## Sn3Si7 in I-4m2, +3% uniaxial strain along [110]
r2SCAN results
remark: doubtful: the average over energy may be far from the value at the Fermi level itself, and can even change the other way
density of states within about 0.2 eV of the Fermi level: 0.122 states/eV per atom

## TaNi₂P₂ in P3̄m1
mBEEF results
density of states within about 0.2 eV of the Fermi level: 0.493 states/eV per atom

## TiMoAlN in P-6m2
MS-B86bl results
density of states within about 0.2 eV of the Fermi level: 0.496 states/eV per atom

## HfZnGa₂ in P4/mmm, in the unit cell of TiZnGa₂
PBEsol results
density of states within about 0.2 eV of the Fermi level: 0.230 states/eV per atom
mean Fermi velocity: 9.333 10⁵ m/s
Drude plasma energy (mean over directions): 6.470 eV
Drude plasma energy (in the basal plane): 6.338 eV
Drude plasma energy (along c): 6.727 eV
resistivity times mean free path, ρλ (mean over directions): 12.92 10⁻¹⁶ Ω m²

## Ti₂CuAg₃ in P6̄m2, -1.5% equibiaxial strain in (112̄0)
r2SCAN results
density of states within about 0.2 eV of the Fermi level: 0.685 states/eV per atom
energy relative to the unstrained cell: 5.497 meV/atom
mean in-plane stress, positive in tension: -3.769 GPa

## Ba2TiSnS6 in Fm-3m
LDA results
density of states within about 0.2 eV of the Fermi level: 0.196 states/eV per atom

## AgCuCl₆ in P312
HSE06 results
density of states within about 0.2 eV of the Fermi level: 0.476 states/eV per atom

## VAg in P4/nmm
PBEsol+SOC results
density of states within about 0.2 eV of the Fermi level: 0.950 states/eV per atom

## Heusler MnCo₂Si in Fm3̄m, +0.5% equibiaxial strain in (001)
PBEsol results
density of states within about 0.2 eV of the Fermi level: 0.306 states/eV per atom
mean Fermi velocity: 5.059 10⁵ m/s
spin polarisation near the Fermi level: 98.40 %
largest spin moment on one atom: 2.917 μB
energy relative to the unstrained cell: 0.499 meV/atom
mean in-plane stress, positive in tension: 1.538 GPa
experiment: unstrained MnCo2Si (Heusler, Fm-3m): ordered moment 3.57 μB (for Mn)

## Hf₄PtPd in P4/mmm
PBEsol results
density of states within about 0.2 eV of the Fermi level: 0.532 states/eV per atom

## LaAu₂Sn₂ in I4/mmm, in the unit cell of LaAu₂Ge₂
HSE06 results
density of states within about 0.2 eV of the Fermi level: 0.207 states/eV per atom

## Sc₃Sb₂Se in P3̄m1
WC+SOC results
density of states within about 0.2 eV of the Fermi level: 0.386 states/eV per atom

## BaSrPt₂Ga₂ in P3̄m1
HSE06 results
density of states within about 0.2 eV of the Fermi level: 0.535 states/eV per atom

## ZrAl2 in P6/mmm
rSCAN results
density of states within about 0.2 eV of the Fermi level: 0.355 states/eV per atom
mean Fermi velocity: 6.856 10⁵ m/s

## B2 ruthenium monoaluminide in Pm3̄m
HSE06 results
density of states within about 0.2 eV of the Fermi level: 0.650 states/eV per atom
mean Fermi velocity: 6.610 10⁵ m/s

## MgCeSn in I4/mmm, +3% biaxial strain in (100), no Poisson relaxation
LDA results
density of states within about 0.2 eV of the Fermi level: 3.675 states/eV per atom
spin polarisation near the Fermi level: 79.92 %
largest spin moment on one atom: 0.768 μB
experiment: unstrained MgCeSn (Pnma): ordered moment 1.45 μB (for Ce, 2 K, neutron powder diffraction)

## Mn2FePb in F-43m
r²SCAN+rVV10 results
remark: not the ground state
density of states within about 0.2 eV of the Fermi level: 1.124 states/eV per atom
mean Fermi velocity: 2.443 10⁵ m/s
spin polarisation near the Fermi level: -69.18 %
largest spin moment on one atom: 3.847 μB

## tantalum digermanide in P6₂22, under +0.75% shear between [0001] and [11̄00]
PBEsol+SOC results
density of states within about 0.2 eV of the Fermi level: 0.370 states/eV per atom

## CuAl in Pm3̄m, +1.6% equibiaxial strain in (001)
LDA results
density of states within about 0.2 eV of the Fermi level: 0.291 states/eV per atom
mean Fermi velocity: 9.071 10⁵ m/s
mean in-plane stress, positive in tension: -1.910 GPa

## Al₂HfN₂ in R3̄m, in the unit cell of Sc₂HfN₂
r²SCAN+D3(BJ) results
density of states within about 0.2 eV of the Fermi level: 0.252 states/eV per atom

## CoCuIn3 in P3m1, +3% biaxial strain in the (11-20) plane, other dimensions held
SCAN results
density of states within about 0.2 eV of the Fermi level: 0.363 states/eV per atom

## iron monoaluminide in Cmcm
LDA results
density of states within about 0.2 eV of the Fermi level: 0.747 states/eV per atom
mean Fermi velocity: 2.509 10⁵ m/s
spin polarisation near the Fermi level: -36.26 %
largest spin moment on one atom: 1.344 μB
experiment: FeAl (Pm-3m): ordered moment 0 μB (for Fe)

## V₆B₃C in Amm2, in the unit cell of Mo₆B₃C
PBEsol results
density of states within about 0.2 eV of the Fermi level: 0.386 states/eV per atom

## TaRhNi2 in I-4m2
PBEsol results
density of states within about 0.2 eV of the Fermi level: 0.786 states/eV per atom
mean Fermi velocity: 2.727 10⁵ m/s
shear modulus (Hill average): 101.8 GPa
Young's modulus (Hill average): 269.7 GPa
elastic constant C11: 329.0 GPa
elastic constant C12: 221.6 GPa

## VIr2Zn in P4/mmm, -2% biaxial strain in the (001) plane
vdW-DF-C09 results
density of states within about 0.2 eV of the Fermi level: 0.772 states/eV per atom
mean Fermi velocity: 4.963 10⁵ m/s

## VNi in P2₁/m, +1.6% [010] uniaxial strain
PBEsol results
density of states within about 0.2 eV of the Fermi level: 1.230 states/eV per atom
mean Fermi velocity: 2.482 10⁵ m/s
energy relative to the unstrained cell: 2.957 meV/atom
uniaxial stress, positive in tension: 4.985 GPa

## CoNi₃Mn₂ in P2/m
optB88-vdW results
remark: not the ground state
density of states within about 0.2 eV of the Fermi level: 1.300 states/eV per atom
spin polarisation near the Fermi level: 19.16 %
largest spin moment on one atom: 2.304 μB

## La₂InGa in P4/mmm
HSE06 results
density of states within about 0.2 eV of the Fermi level: 0.413 states/eV per atom
mean Fermi velocity: 4.309 10⁵ m/s

## indium antimony telluride in Immm, in the unit cell of Sc₃SbTe₂
PBEsol results
density of states within about 0.2 eV of the Fermi level: 0.258 states/eV per atom

## Zr2TaC2N in I4/mmm
r2SCAN results
density of states within about 0.2 eV of the Fermi level: 0.268 states/eV per atom
Drude plasma energy (mean over directions): 6.328 eV
Drude plasma energy (in the basal plane): 6.453 eV
Drude plasma energy (along c): 6.069 eV
resistivity times mean free path, ρλ (mean over directions): 10.54 10⁻¹⁶ Ω m²
resistivity times mean free path, ρλ (in the basal plane): 10.32 10⁻¹⁶ Ω m²

## Heusler MgYZn₂
PBEsol results
density of states within about 0.2 eV of the Fermi level: 0.351 states/eV per atom
mean Fermi velocity: 7.682 10⁵ m/s
Drude plasma energy (mean over directions): 5.530 eV
resistivity times mean free path, ρλ (mean over directions): 13.05 10⁻¹⁶ Ω m²

## Ti₂PdAu in Fm3̄m
TM results
density of states within about 0.2 eV of the Fermi level: 1.627 states/eV per atom
mean Fermi velocity: 2.817 10⁵ m/s